Compound	Space group	Theory	Average volume per atom [A^3/atom]	experiment
B2 CoFe	Pm-3m	DFT (PBE)	11.6	volume 11.66 Å³/atom (diffraction)